Simulation summary

GGA-PBEsol gives hcp Rh in P63/mmc a density of states within about 0.2 eV of the Fermi level of 1.718 states/eV per atom and a mean Fermi velocity of 3.928 10⁵ m/s.

vdW-DF gives O substituting for N (site 5 of 6) in InGa4AlN6 in P3m1 (1 in 24) a calculated widest gap near the Fermi level of 0.575 eV and a calculated gap between filled and empty levels of 0.000 eV.

PET-MAD-S 1.6 (machine-learned potential) gives Sr$_{\mathrm{La}}$ in cubic lanthanum hexaboride in Pm$\bar{3}$m (1 in every 8 substituted) a substitution energy of 0.21 eV.

PBE+D3(BJ) predicts that Au$_{\mathrm{Cu}}$ in tolbachite (cupric chloride) in C2/m (16.7% Au doping) has a largest spin moment on one atom of 0.473 μB.

GGA-PBE predicts that the (11$\bar{2}$0) facet of trigonal Cd$_{2}$HgS$_{2}$Se in P3m1 (thickness t = 4.3 Å) has an ionization potential of 5.78 eV.

optB88-vdW gives a substitutional selenium impurity at the sulfur site (next to 2 Mo and 1 Ti) in TiMo₂ReS₈ in #25 (1 out of 16) (remark: doubtful: it includes the strain energy of another functional's geometry) a substitution energy of 0.66 eV.

LAK predicts that the (0001) facet of hexagonal trisodium bismuthide in P6$_{3}$/mmc (thickness t = 19.3 Å) (remark: doubtful: it includes the strain energy of another functional's geometry) has a surface energy of 0.24 J/m².

GGA-PBEsol predicts that Sn2SiGeO8 in Immm has a volume of 10.4 Å³ per atom.

GGA-PBEsol predicts that Li$_{\mathrm{Mg}}^{0}$ in hexagonal Li$_{3}$Mg$_{3}$Hg$_{2}$ in P$\bar{6}$m2 (24-atom supercell, referenced to the pure elements) has a formation energy of -0.12 eV.

r²SCAN gives TiTaSi4 in P21/m a density of 6.503 g/cm³, a mean distance to the nearest neighbour of 2.498 Å, a lattice constant a of 7.080 Å, a lattice constant b of 3.574 Å, a lattice constant c of 7.109 Å and a β of the conventional cell of 104.4 °.

GGA-PBE predicts that tetragonal KSnO$_{3}$ in P4mm has a formation energy of -1.16 eV per atom.

In experiments on La2O3 (P-3m1), the electron affinity is 1.9 eV. HSE predicts that the (0001) facet of hexagonal lanthanum(III) oxide in P$\bar{3}$m1 (thickness t = 6.2 Å) has an electron affinity of 1.41 eV.

r²SCAN gives monoclinic Ge$_{3}$Si in Cm a mean distance from Si to its 4 nearest neighbours of 2.411 Å.

DFT-LDA gives the (100) surface of Ge2Si in C2/m (5.9 Å film, hydrogen-capped) an ionization potential of 4.57 eV.

As measured, Ga2O3 (C2/m) has a volume of 10.44 Å³/atom (273 K, diffraction). PET-MAD-S 1.6 (machine-learned potential) predicts that β-gallia in C2/m has a volume of 10.5 Å³ per atom.

PET-OMat-S (machine-learned potential) gives Pb substituting for Sb in Cu2Sb in P4/nmm (1 in 8) a substitution energy of 0.47 eV.

As measured, SnO (P4/nmm) has an electron affinity of 3.8 eV (printed film about 4 nm thick, UPS). PBE+D3(BJ) predicts that a 2D sheet of alpha-stannous oxide (4-layer) has an electron affinity of 3.92 eV.

PBE+D3(BJ) gives rhombohedral PbHgTe$_{2}$ in R3m (remark: doubtful: the gap is so narrow that the bands may be inverted) a mean electron effective mass of 0.24 electron masses.

GGA-PBEsol gives tetragonal V$_{10}$B$_{4}$PbSi in I422 a formation energy of -0.48 eV per atom.

DFT-LDA predicts that a sheet of Ge₄SSeTe₂ in Pm (1L) has a formation energy of -0.09 eV per atom.

PBE+D3(BJ) gives trigonal Sn$_{2}$S$_{3}$Te in P3m1 a density of states within about 0.4 eV of the Fermi level of 0.253 states/eV per atom.

WC gives the (11$\bar{2}$0) facet of rhombohedral Al$_{5}$PAs$_{4}$ in R3m (thickness t = 8.0 Å) a calculated band gap of 1.14 eV.

GGA-PBEsol predicts that the (100) surface of TiSiO4 in Cmmm (12.6 Å film) has an ionization potential of 7.56 eV.

SevenNet-0 (machine-learned potential) predicts that S$_{\mathrm{i}}^{0}$ in trigonal W$_{4}$SSe$_{7}$ in P3m1 (36-atom supercell, referenced to the pure elements) (remark: doubtful: it includes the strain energy of another functional's geometry) has a formation energy of 2.01 eV.